Crystal, Space group, Case, experiment, Functional, Remark, Result
Zn2Be3Te5, No. 4, (30-4) surface plane, -, DFT-r2SCAN, -, surface energy per unit area 0.33 J m-2
Th2ScC2As, P63/mmc, -, -, DFT-r2SCAN, -, modulus of rigidity (G) 47 GPa; Young modulus 124 GPa
CdGa2SiP4, No. 121, -, -, DFT-r2SCAN, -, theoretical density 4.04 g/cm3; energy relative to the most stable decomposition products 13 meV per atom; E_coh per atom 3.52 eV/atom
AuBe5-type UPt5, -, -, -, DFT-r2SCAN, the magnetic order is undecided, net magnetization 0.20 Bohr magnetons per atom
ScPt6Zn, No. 123, -, -, DFT-r2SCAN, -, net magnetization 0.00 Bohr magnetons per atom
TlGaO2, I-42d, -, -, r2SCAN+rVV10, -, theoretical density 8.09 g/cm3; energy relative to the most stable decomposition products 29 meV per atom; E_coh per atom 4.35 eV/atom
AlSi2S, No. 166, neutral S vacancy, -, DFT-HSE06, -, vacancy-induced change in total magnetic moment 0.00 μB
Si31P2Se32S31, P1, -, -, vdW-DF3-opt2, -, theoretical density 3.15 g/cm3; energy relative to the most stable decomposition products 31 meV per atom
Zr6Sn2C5, P-3m1, (0001) surface, -, DFT-r2SCAN, -, work function φ 5.14 eV
Mg2FeRu(P2O7)2, No. 2, -, -, r2SCAN+rVV10, -, theoretical density 3.79 g/cm3; energy relative to the most stable decomposition products 91 meV per atom; E_coh per atom 5.47 eV/atom
PdTi2AsTe2, No. 166, (0001) surface plane, -, DFT-r2SCAN, -, work function φ 4.39 eV
MgCdIn4Se4S4, No. 216, -, -, r2SCAN+rVV10, -, net magnetization 0.00 Bohr magnetons per atom
Sr2InSb2F, No. 132, (110) surface plane, -, r2SCAN+rVV10, -, E_vac − E_VBM 3.53 eV
WMoCo2B2, No. 31, "(103) surface plane, no spin", -, DFT-r2SCAN, -, surface energy per unit area 3.64 J m-2
RbGdTiO4, No. 113, -, -, DFT-r2SCAN, -, net magnetization 0.00 Bohr magnetons per atom
ordered Ga0.75Al1.25O3, No. 146, -, -, DFT-HSE06, -, "calculated smallest direct band-gap energy E_g,dir 6.39 eV; bandgap calculated with spin–orbit coupling (SOC) 6.32 eV"
ZrNi4Si2, No. 136, C at an interstitial site, -, DFT-r2SCAN, -, binding energy E_b of one inserted C atom -1.59 eV; excess volume of the cell with one added C atom over the pristine cell 8.2 Å^3; change in total magnetization of the cell upon insertion of one C atom 0.00 μB
Cd3Te2S, No. 156, -, -, DFT-r2SCAN, -, modulus of rigidity (G) 15 GPa; Young modulus 40 GPa
Mg2Mn2Ta2O9, No. 165, -, -, DFT-HSE06, -, "calculated smallest direct band-gap energy E_g,dir 4.63 eV; theoretical density 6.53 g/cm3; energy relative to the most stable decomposition products -2 meV per atom"
Mg4ZnO5, I4/m, -, -, DFT-r2SCAN, -, V/N 9.4 A^3/atom
BaCaLuHO3, No. 62, -, -, DFT-HSE06, -, calculated band-gap energy 4.75 eV
Cu2NiSn, Pmmn, -, -, DFT-r2SCAN, -, net magnetization 0.00 Bohr magnetons per atom
ScZrNiSi4Te2, No. 65, -, -, DFT-r2SCAN, -, V/N 19.2 A^3/atom
ThSiTe, No. 139, -, -, r2SCAN+rVV10, -, net magnetization 0.00 Bohr magnetons per atom
CaLa2Cu6, P6/mmm, -, -, DFT-r2SCAN, -, net magnetization 0.00 Bohr magnetons per atom
LiMgAu, No. 216, -, -, DFT-r2SCAN, -, V/N 20.5 A^3/atom
Cu3Ga7Al4(NH3)4Te2Se16, C2, -, -, rev-vdW-DF2, -, calculated E_g (freestanding monolayer) 0.28 eV
KCa2La2Fe2TiSbO12, No. 4, -, -, DFT-r2SCAN, -, maximum atomic magnetic moment μ_max 3.38 μB; saturation magnetisation μ_0M_s 0.00 T; energy by which FM order is favored over the best competing order -84 meV per magnetic atom
MgSiP2, No. 115, -, "MgSiP2 (chalcopyrite, I-42d): band gap 2.34 eV (UV-vis-NIR transmittance)", DFT-r2SCAN, -, "calculated smallest direct band-gap energy E_g,dir 1.09 eV"
Na7Fe9O18, P-1, -, -, r2SCAN+U+rVV10, -, Young modulus 140 GPa
Sr2Bi3FeO12, No. 162, -, -, DFT-r2SCAN, -, V/N 15.1 A^3/atom
Si2S3, No. 162, -, -, r2SCAN+rVV10, -, formation energy -0.65 eV/atom